Computed values

MACE-MPA-0 (machine-learned potential) run on Sr3BiO6 [R-3, no. 148] finished: Voigt–Reuss–Hill shear modulus = 34.64 GPa, VRH-averaged elastic modulus E = 88.93 GPa, elastic tensor component C11 = 135.8 GPa, elastic tensor component C12 = 55.93 GPa, elastic tensor component C13 = 36.57 GPa, elastic tensor component C33 = 99.18 GPa
LDA run on CsCl-type CoSi (remark: doubtful: the cell is unstable against strain in DFT) finished: Voigt–Reuss–Hill shear modulus = 30.86 GPa, VRH-averaged elastic modulus E = 88.81 GPa, elastic tensor component C11 = 247.7 GPa, elastic tensor component C12 = 238.9 GPa, elastic tensor component C44 = 82.99 GPa, Hill-averaged Poisson ratio = 0.439
MACE-MPA-0 (machine-learned potential) run on Mg3Pd3P4 [P-43m, no. 215] finished: Voigt–Reuss–Hill shear modulus = 23.68 GPa, VRH-averaged elastic modulus E = 65.12 GPa, elastic tensor component C11 = 114.8 GPa, elastic tensor component C12 = 72.82 GPa, elastic tensor component C44 = 25.68 GPa, Hill-averaged Poisson ratio = 0.375
SevenNet-l3i5 (machine-learned potential) run on MnTe [I4/m, no. 87] (remark: doubtful: the cell is unstable against strain in DFT) finished: Voigt–Reuss–Hill shear modulus = 11.60 GPa, VRH-averaged elastic modulus E = 30.31 GPa, elastic tensor component C11 = 34.54 GPa, elastic tensor component C12 = 14.48 GPa, elastic tensor component C13 = 18.43 GPa, elastic tensor component C33 = 83.72 GPa; vs experimental value: MnTe (F-43m): Young's modulus 34 GPa (film, nanoindentation on the)
r²SCAN run on HgMg3S3Te [P3m1, no. 156] finished: Voigt–Reuss–Hill shear modulus = 16.72 GPa, VRH-averaged elastic modulus E = 45.31 GPa, elastic tensor component C11 = 77.10 GPa, elastic tensor component C12 = 42.47 GPa, elastic tensor component C13 = 36.50 GPa
PET-OMAD-S (machine-learned potential) run on PbSi4 [Imm2] finished: Voigt–Reuss–Hill shear modulus = 35.89 GPa, VRH-averaged elastic modulus E = 91.59 GPa, Hill-averaged Poisson ratio = 0.276, vL (polycrystal) = 5.036 km/s, shear sound speed (polycrystalline) = 2.802 km/s, elastic Debye temperature θD = 325.6 K
r²SCAN+D3(BJ) run on C6H5ClN2 [P-1, no. 2] finished: Voigt–Reuss–Hill shear modulus = 4.40 GPa, VRH-averaged elastic modulus E = 11.91 GPa, Hill-averaged Poisson ratio = 0.354
PET-MAD-S 1.6 (machine-learned potential) run on RbKNaBi [P63mc] finished: Voigt–Reuss–Hill shear modulus = 8.99 GPa, VRH-averaged elastic modulus E = 20.34 GPa, elastic tensor component C11 = 26.99 GPa, elastic tensor component C12 = 6.53 GPa, elastic tensor component C13 = 1.57 GPa, elastic tensor component C33 = 14.63 GPa
r²SCAN run on UNi2P2O10 [P-1, no. 2] finished: Voigt–Reuss–Hill shear modulus = 43.19 GPa, VRH-averaged elastic modulus E = 113.8 GPa, largest atomic spin magnetic moment = 1.674 Bohr magnetons, Hill-averaged Poisson ratio = 0.318, vL (polycrystal) = 5.591 km/s
r²SCAN run on CoPS [P213, no. 198] finished: Voigt–Reuss–Hill shear modulus = 139.2 GPa, VRH-averaged elastic modulus E = 323.4 GPa, elastic tensor component C11 = 396.3 GPa, elastic tensor component C12 = 40.98 GPa, elastic tensor component C44 = 118.2 GPa
PET-OMat-S (machine-learned potential) run on In6GaAlN8 [P3m1, no. 156] finished: Voigt–Reuss–Hill shear modulus = 63.77 GPa, VRH-averaged elastic modulus E = 164.8 GPa, elastic tensor component C11 = 222.2 GPa, elastic tensor component C12 = 98.12 GPa, elastic tensor component C13 = 76.96 GPa, elastic tensor component C33 = 240.8 GPa
Stillinger-Weber (force field) run on CdHg4S2Se3 [Imm2] finished: Voigt–Reuss–Hill shear modulus = 23.22 GPa, VRH-averaged elastic modulus E = 61.36 GPa, Hill-averaged Poisson ratio = 0.321, vL (polycrystal) = 3.423 km/s, shear sound speed (polycrystalline) = 1.756 km/s, elastic Debye temperature θD = 195.6 K
PET-OMat-S (machine-learned potential) run on Mn3VRh4 [Im-3m, no. 229] finished: Voigt–Reuss–Hill shear modulus = 48.35 GPa, VRH-averaged elastic modulus E = 130.7 GPa, elastic tensor component C11 = 173.6 GPa, elastic tensor component C12 = 133.1 GPa, elastic tensor component C13 = 133.8 GPa, elastic tensor component C33 = 173.0 GPa
MACE-MPA-0 (machine-learned potential) run on Sr2In2O2S3 [C2/m, no. 12] finished: Voigt–Reuss–Hill shear modulus = 25.75 GPa, VRH-averaged elastic modulus E = 66.08 GPa, Hill-averaged Poisson ratio = 0.283, vL (polycrystal) = 4.323 km/s, shear sound speed (polycrystalline) = 2.377 km/s, elastic Debye temperature θD = 283.3 K
MACE-MPA-0 (machine-learned potential) run on LaNiNb2O7I [P4/mmm] finished: Voigt–Reuss–Hill shear modulus = 59.31 GPa, VRH-averaged elastic modulus E = 155.9 GPa, elastic tensor component C11 = 234.2 GPa, elastic tensor component C12 = 52.98 GPa, elastic tensor component C13 = 97.20 GPa, elastic tensor component C33 = 336.5 GPa
SevenNet-0+D3(BJ) (machine-learned potential) run on SrCa4MgSe6 [C2/m, no. 12] finished: Voigt–Reuss–Hill shear modulus = 27.33 GPa, VRH-averaged elastic modulus E = 69.95 GPa, Hill-averaged Poisson ratio = 0.280, vL (polycrystal) = 4.665 km/s, shear sound speed (polycrystalline) = 2.580 km/s, elastic Debye temperature θD = 292.1 K
MACE-MPA-0 (machine-learned potential) run on Pb2MnZnO2SeS [P3m1, no. 156] finished: Voigt–Reuss–Hill shear modulus = 9.84 GPa, VRH-averaged elastic modulus E = 27.31 GPa, elastic tensor component C11 = 59.14 GPa, elastic tensor component C12 = 27.86 GPa, elastic tensor component C13 = 33.55 GPa, elastic tensor component C33 = 54.51 GPa
PET-OMAD-S (machine-learned potential) run on LaVS4 [I41/a, no. 88] finished: Voigt–Reuss–Hill shear modulus = 14.97 GPa, VRH-averaged elastic modulus E = 41.05 GPa, elastic tensor component C11 = 75.44 GPa, elastic tensor component C12 = 43.73 GPa, elastic tensor component C13 = 44.19 GPa, elastic tensor component C33 = 64.17 GPa
PET-OMat-S (machine-learned potential) run on Na2CdMnCl6 [R3, no. 146] finished: Voigt–Reuss–Hill shear modulus = 11.72 GPa, VRH-averaged elastic modulus E = 31.33 GPa, elastic tensor component C11 = 48.06 GPa, elastic tensor component C12 = 25.47 GPa, elastic tensor component C13 = 24.06 GPa, elastic tensor component C33 = 45.31 GPa
MACE-MPA-0 (machine-learned potential) run on Ir3NiSi2 [I-42d, no. 122] finished: Voigt–Reuss–Hill shear modulus = 80.62 GPa, VRH-averaged elastic modulus E = 214.4 GPa, largest normal-mode wavenumber at the simulation cell's Brillouin-zone center = 378.1 cm-1, total energy with respect to the P-4m2-ordered phase = -0.259 meV atom⁻¹, Hill-averaged Poisson ratio = 0.330, vL (polycrystal) = 4.898 km/s
MACE-MPA-0 (machine-learned potential) run on RuCo4Ir3 [Pmmm, no. 47] finished: Voigt–Reuss–Hill shear modulus = 160.5 GPa, VRH-averaged elastic modulus E = 404.1 GPa, Hill-averaged Poisson ratio = 0.259, vL (polycrystal) = 5.755 km/s, shear sound speed (polycrystalline) = 3.282 km/s, elastic Debye temperature θD = 465.2 K
r²SCAN run on Mg3Hg2Se2Te3 [Imm2, no. 44] finished: Voigt–Reuss–Hill shear modulus = 13.94 GPa, VRH-averaged elastic modulus E = 37.67 GPa, Hill-averaged Poisson ratio = 0.351, vL (polycrystal) = 3.388 km/s, shear sound speed (polycrystalline) = 1.622 km/s
LDA run on CaSnCl6 [R-3, no. 148], in the unit cell of CaTiCl6 finished: Voigt–Reuss–Hill shear modulus = 19.10 GPa, VRH-averaged elastic modulus E = 51.18 GPa, elastic tensor component C11 = 82.41 GPa, elastic tensor component C12 = 42.22 GPa, elastic tensor component C13 = 40.38 GPa
SevenNet-l3i5 (machine-learned potential) run on HfFeNiSi2 [Cccm, no. 66] finished: Voigt–Reuss–Hill shear modulus = 59.78 GPa, VRH-averaged elastic modulus E = 162.4 GPa, Hill-averaged Poisson ratio = 0.359, vL (polycrystal) = 5.652 km/s, shear sound speed (polycrystalline) = 2.652 km/s, elastic Debye temperature θD = 372.0 K
PET-MAD-S 1.6 (machine-learned potential) run on KLiZnS2 [I-4m2, no. 119], in the unit cell of RbLiZnS2 finished: Voigt–Reuss–Hill shear modulus = 12.63 GPa, VRH-averaged elastic modulus E = 32.42 GPa, elastic tensor component C11 = 76.20 GPa, elastic tensor component C12 = 0.11 GPa, elastic tensor component C13 = 7.61 GPa, elastic tensor component C33 = 45.68 GPa
GFN1-xTB (tight binding) run on TaW7 [P4/mmm] finished: Voigt–Reuss–Hill shear modulus = 155.0 GPa, VRH-averaged elastic modulus E = 401.0 GPa, elastic tensor component C11 = 565.0 GPa, elastic tensor component C12 = 153.6 GPa, elastic tensor component C13 = 250.1 GPa, elastic tensor component C33 = 469.9 GPa
PET-MAD-S 1.6 (machine-learned potential) run on Cd6S3SeTe2 [Cm] finished: Voigt–Reuss–Hill shear modulus = 13.92 GPa, VRH-averaged elastic modulus E = 38.10 GPa, Hill-averaged Poisson ratio = 0.368, vL (polycrystal) = 3.559 km/s, shear sound speed (polycrystalline) = 1.624 km/s, elastic Debye temperature θD = 177.5 K
SevenNet-0 (machine-learned potential) run on La2NiAgGe4 [Amm2, no. 38] finished: Voigt–Reuss–Hill shear modulus = 21.94 GPa, VRH-averaged elastic modulus E = 60.78 GPa, Hill-averaged Poisson ratio = 0.385, vL (polycrystal) = 4.033 km/s, shear sound speed (polycrystalline) = 1.743 km/s, elastic Debye temperature θD = 212.1 K
SevenNet-l3i5 (machine-learned potential) run on VNiSi [Pnma, no. 62] finished: Voigt–Reuss–Hill shear modulus = 63.37 GPa, VRH-averaged elastic modulus E = 171.7 GPa, Hill-averaged Poisson ratio = 0.355, vL (polycrystal) = 6.720 km/s, shear sound speed (polycrystalline) = 3.187 km/s, elastic Debye temperature θD = 463.5 K
MACE-MPA-0 (machine-learned potential) run on MgRuIrSn [F-43m, no. 216] finished: Voigt–Reuss–Hill shear modulus = 77.33 GPa, VRH-averaged elastic modulus E = 201.6 GPa, elastic tensor component C11 = 252.8 GPa, elastic tensor component C12 = 129.7 GPa, elastic tensor component C44 = 90.08 GPa, Hill-averaged Poisson ratio = 0.303
PET-MAD-S 1.6 (machine-learned potential) run on Ga4AlSb5 [Cm, no. 8] finished: Voigt–Reuss–Hill shear modulus = 27.65 GPa, VRH-averaged elastic modulus E = 69.85 GPa, Hill-averaged Poisson ratio = 0.263, Vickers hardness predicted by an empirical model = 4.175 GPa, vL (polycrystal) = 4.054 km/s, shear sound speed (polycrystalline) = 2.299 km/s
PET-OMat-S (machine-learned potential) run on ErOs2 [Fd-3m] finished: Voigt–Reuss–Hill shear modulus = 27.24 GPa, VRH-averaged elastic modulus E = 78.38 GPa, elastic tensor component C11 = 227.9 GPa, elastic tensor component C12 = 204.7 GPa, elastic tensor component C44 = 47.66 GPa, Hill-averaged Poisson ratio = 0.439